cubic BaF2 (Fm-3m, no. 225) by PET-OMAD-S (machine-learned potential) => volume 19.5 A^3/atom [lab value: volume 19.86 Å³/atom (diffraction)]